DFT results

Compound; Space group; Case; Functional; Remark; Result; lab value
monoclinic Cs8Hf4AsF21; Pm; -; r2SCAN; -; E_form -3.5 eV/atom; -
trigonal Mg3Al6Pb2C5; P-3m1; -; r2SCAN+rVV10, from the Fermi surface; -; mean plasma energy ħω_p 5.08 eV; -
orthorhombic niobia (Nb2O5); Fmm2; -; r2SCAN; -; "density ρ 4.43 g/cm3; E_hull (compound itself excluded from the hull) 20 meV per atom; atomisation energy per atom 6.74 eV/atom"; Nb2O5 (phase not stated): density 4.6 g/cm³ (given as specific gravity), cohesive energy 6.79 eV per atom
Ti5Al2C3; R-3m; -; r2SCAN; -; average volume per atom 13 Å³ per atom; -
hexagonal RbOs2O8I; P63/mmc; -; r2SCAN+rVV10; -; net magnetization 0.0 μB per atom; -
λ-Ta2O5; Pbam; -; r2SCAN+rVV10; -; average volume per atom 12 Å³ per atom; Ta2O5 (Pmmm): volume 12.73 Å³/atom (diffraction)
cubic RuAl3; Pm-3n; -; the learned potential PET-MAD, at its own relaxed structure and not DFT's; -; "volume V after geometry optimisation with a machine-learned force field 14.32 Å³ per atom; formation energy ΔEf with structures relaxed and evaluated by a machine-learned interatomic potential -0.455 eV/atom; MLIP energy above competing phases (MLIP-relaxed structures) 158 meV per atom"; -
LiTlO2; Pnma; -; r2SCAN; -; "density ρ 8.20 g/cm3; atomisation energy per atom 3.61 eV/atom"; -
Nb6PdPt; Pm-3; -; r2SCAN+rVV10; -; net magnetization 0.0 μB per atom; -
monoclinic BaTeI; C2/m; gap: HSE06, wavelength: 589, thickness: 500; r2SCAN with independent particles and HSE06's gap, where absorption reaches 1 per μm; by direct transitions alone, 0.04 eV above the indirect gap; photon energy at which the absorption coefficient reaches 1 μm⁻¹ 1.53 eV; -
rhombohedral FrBiF6; R-3; -; HSE06; -; theoretical E_gap 5.1 eV; -
cubic NaMgBO3; P213; -; r2SCAN; without LO-TO splitting; highest optical phonon frequency at Γ 1324 cm-1; -
CsNbCl6; R-3; temperature: 300, bands: hse06, carriers: holes, doping: 19; strained cells' levels (r2SCAN, without spin-orbit coupling); -; hole deformation potential 0.4 eV; -
orthorhombic ThBC; Cmcm; -; r2SCAN+rVV10; -; "transport spin polarisation Pt (negative for minority spin) 0.0 %; square root of the Fermi-surface average of v_F² 4.13 10⁵ m/s; smallest unscreened plasma frequency for any polarisation direction 3.21 eV; ρ0λ 13.3 10⁻¹⁶ Ω m²; best-axis ρλ product 9.9 10⁻¹⁶ Ω m²; ρ × λ (worst-case axis) 17.7 10⁻¹⁶ Ω m²"; -
cubic ScHf3C4; Pm-3m; -; PBEsol; -; "logarithmic average phonon frequency ω_log 40.4 meV; λep⟨(ħω)²⟩ 580 meV²"; -
monoclinic barium metaniobate (BaNb2O6); C2/m; -; r2SCAN+rVV10; -; static dielectric constant ε0 26; BaNb2O6 (orthorhombic): static permittivity 30 (ceramic, at microwave frequencies)